Computed values

Measurements on LiSiTaO5 (P21/c) find a volume of 11.91 Å³/atom (diffraction). With DFT-PBEsol, we obtain for LiSiTaO₅ (C2/c, no. 15) a volume per atom of 12.0 Å3/atom. With HSE06@PBE, we obtain for the (010) facet of AlGa₂P₃ (Imm2, no. 44) (11.7 Å thick film) an ionization potential of 5.95 eV. With DFT-r2SCAN, we obtain for the (0001) facet of SnCu₃ (P6₃/mmc, no. 194) (4.2 Å thick film) an E_surf of 1.03 J m⁻². Calculations on a nanosheet of Bi₂MnTe₄ (R3̄m, no. 166) (1L) with DFT (LDA) yield a cleavage energy Ecl of 0.27 J m⁻².